Simulation summary

When monoclinic Ge₃Si₂C₃ in Pm (ε_biax = +0.8% in the (100) plane) is calculated with GGA-PBEsol, the lattice constant a is 4.797 Å, the lattice constant b is 3.376 Å, the lattice constant c is 6.847 Å, the density is 4.643 g/cm³, the mean distance to the nearest neighbour is 1.860 Å and the shortest distance from C to its first shell of neighbours is 1.550 Å.
When trigonal ScGe₂SbTe₅ in P3m1 (+2.4% biaxial (0001) strain at constant perpendicular cell length) is calculated with HSE, the computed band gap is 0.68 eV.
We ran SevenNet-0 (machine-learned potential) on Ba2TiMnO6 in Fm-3m (remark: not the ground state; without LO-TO splitting) and found that its highest zone-center phonon is 602 cm⁻¹.
When tetragonal Sn₂Al in I4/mmm (-4.5% axial strain along [110] at fixed cross-section) is calculated with GGA-PBEsol, the density of states within about 0.2 eV of the Fermi level is 0.526 states/eV per atom.
We ran GGA-PBEsol on L10 NiCu and found that its lattice constant a is 2.464 Å, its lattice constant c is 3.546 Å, its density is 9.430 g/cm³ and its mean distance to the nearest neighbour is 2.464 Å.
When orthorhombic HfSi₃C₂Ge₂ in Amm2 is calculated with GGA-PBEsol, the density is 5.556 g/cm³, the mean distance to the nearest neighbour is 2.047 Å, the lattice constant a is 3.778 Å, the lattice constant b is 6.142 Å, the lattice constant c is 11.13 Å and the mean distance from the Hf site to its 2 nearest neighbours is 2.124 Å.
As measured, Fe0.5Ni0.5 (alloy, Fm-3m) has an ordered moment of 2.54 μB (single crystal, for Fe, 300 K, disordered, neutron scattering). When NiFe in Pm-3m is calculated with WC, the density of states within about 0.2 eV of the Fermi level is 1.537 states/eV per atom, the mean Fermi velocity is 2.489 10⁵ m/s, the spin polarisation near the Fermi level is -81.13 % and the largest spin moment on one atom is 2.733 μB.
When monoclinic GaAlB₂N₄ in Cm (ε_biax = -2% in the (100) plane) is calculated with GGA-PBEsol, the computed smallest direct gap is 3.901 eV.
When beta-FeB₄O₇ is calculated with PBE+U, the computed gap between filled and empty bands at the mesh's k-points, which can be wider than the band gap (0 if under 0.1 eV) is 4.18 eV.
When a sheet of HfSn3Se6S2 is calculated with GGA-PBEsol, the lattice constant a is 7.506 Å, the lattice constant b is 12.97 Å, the mean distance to the nearest neighbour is 2.639 Å and the height between the outermost atoms is 3.224 Å.
When trigonal ordered Cd₀.₅Hg₀.₅Te in P3m1 (+2% biaxial (0001) strain at constant perpendicular cell length) is calculated with DFT-LDA, the energy relative to the unstrained cell is 8.374 meV/atom and the mean in-plane stress, positive in tension is 1.895 GPa.
Experimentally, Y2O3 (Ia-3) at ambient pressure has a band gap of 5.6 eV (approximate value). We ran RPBE on A-type Y2O3 in P-3m1 (at 3 GPa) and found that its computed smallest direct gap is 4.709 eV.
We ran GGA-PBE on trigonal TiMoN₂ in P3̄m1 (lattice parameters set to ZrMoN₂ values) and found that its mean Fermi velocity is 3.172 10⁵ m/s.
We ran GGA-PBE on monoclinic MgMnOSe in Pm (ε_biax = +1% in the (010) plane) and found that its magnetic moment is 0.00 μB per atom.
We ran r2SCAN+rVV10 on Co2TiAl4 in Cm (remark: doubtful: it includes the strain energy of another functional's geometry) and found that its formation energy is -0.32 eV per atom.
When orthorhombic NbRuCo₂ in Pmm2 (uniaxially strained by +1% along [100]) is calculated with GGA-PBEsol, the computed band gap is 0.00 eV.
When monoclinic Rb₂Au₂I₅Cl in Cm (ε_biax = -3% in the (100) plane) is calculated with HSE06@PBE, the computed band gap is 0.71 eV.
We ran GGA-PBE on trigonal LiBaGaF₆ in P312 and found that its electron effective mass is 0.60 electron masses.
As measured, Mg2Ge (Fm-3m) has an electron mass of 0.18 m_e (quoted in a review). We ran GGA-PBE on antifluorite Mg₂Ge in Fm3̄m and found that its electron effective mass is 0.21 electron masses.
When Hf3NbN4 in C2/m (-2.4% biaxial strain in the (010) plane) is calculated with PET-OMat-S (machine-learned potential), the volume is 11.2 Å³ per atom.
We ran GGA-PBE on K3S2O in P3 and found that its electron effective mass is 0.48 electron masses.
We ran MACE-MPA-0 (machine-learned potential) on CsAuAgCl3 in Ama2 (+3.6% biaxial strain in the (001) plane) and found that its volume is 37.6 Å³ per atom.
We ran r²SCAN on orthorhombic ScPb₂NbO₆ in Pmm2 and found that its volume is 13.9 Å³ per atom.
We ran GGA-PBE on tetragonal ordered Ga₀.₅Al₀.₅P in P4̄m2 and found that its elastic Debye temperature is 473.3 K.